Computed values

formula & space group & case & method & remark & result & experimental value \\
\hline
rhombohedral NaTlCl$_{2}$ & R$\bar{3}$m & - & PET-OMAD-S (machine-learned potential) & - & lowest optical phonon frequency at Γ (imaginary shown as negative) 57.37 cm^-1 & - \\
Ba3LuV4O12 & R-3m & - & PBE+U & - & magnetic moment 0.05 μB per atom & - \\
monoclinic Sc$_{3}$LiNa$_{2}$S$_{6}$ & P2/m & - & DFT (PBEsol) & - & mean atomic volume 17.9 Å³ per atom & - \\
trigonal AlB$_{2}$N$_{2}$P & P3m1 & - & hybrid DFT (HSE06) & - & theoretical lowest direct bandgap 2.434 eV & - \\
Ru2Co3Al5 & P-6m2 & - & DFT (PBE) & - & unit-cell edge length a 2.718 Å; unit-cell edge length c 21.46 Å; density 6.215 g/cc; average nearest-neighbor distance ⟨d$_{NN}$⟩ 2.561 Å & - \\
orthorhombic PtIrMoW & Pmm2 & - & MACE-MPA-0 (machine-learned potential) & without LO-TO splitting & highest phonon wavenumber at q = 0 (without LO–TO splitting) 184 cm^-1 & - \\
LaPd2Ga3 & P6/mmm & - & PET-OMat-S (machine-learned potential) & - & mean atomic volume 18.8 Å³ per atom & volume 18.29 Å³/atom (diffraction) \\
MoCrSi2 & P21 & +1.6% biaxial strain in the (100) plane, other dimensions held & CHGNet 0.3.0 (machine-learned potential) & - & strain energy 6.361 meV per atom; average in-plane stress (tensile positive) 4.480 GPa & - \\
monoclinic TiHfO$_{4}$ & P2$_{1}$/m & +1.2% uniaxial strain along [010] & SevenNet-l3i5+D3(BJ) (machine-learned potential) & - & mean atomic volume 10.8 Å³ per atom & - \\
Rb4Pd3Ni3S8 & C2 & - & SevenNet-0 (machine-learned potential) & - & G$_{VRH}$ 6.41 GPa; isotropic Young's modulus in the Voigt–Reuss–Hill (VRH) scheme 17.44 GPa; ν$_{H}$ 0.361; longitudinal wave velocity of the polycrystalline aggregate 2.694 km/s; transverse acoustic velocity v$_{T}$ in polycrystalline form 1.256 km/s; θ$_{D}$ from elastic constants 144.3 K & - \\
monoclinic Cd$_{4}$Te$_{3}$S & Cm & - & DFT (PBEsol) & - & mean atomic volume 31.8 Å³ per atom & - \\
Ir2GaAs & P-6m2 & - & PET-OMAD-S (machine-learned potential) & - & C$_{44}$ 97.23 GPa; ν$_{H}$ 0.386 & - \\
YI$_{3}$ & - & ultrathin sheet, on the lattice of SbI3 & DFT (PBEsol) & - & conduction-band effective mass 1.22 m₀ & - \\
cubic BaZrO3 & Pm-3m & - & DFT (PBEsol) & - & theoretical band gap 3.16 eV & band gap 4.97 eV (powder, 295 K, diffuse reflectance) \\
Mo2C & Pbcn & -1% biaxial strain in the (001) plane & DFT (LDA) & - & mean atomic volume 11.9 Å³ per atom & - \\
MgZnNBr & R3m & - & PET-OMat-S+D3(BJ) (machine-learned potential) & - & heat of formation -0.73 eV per atom & - \\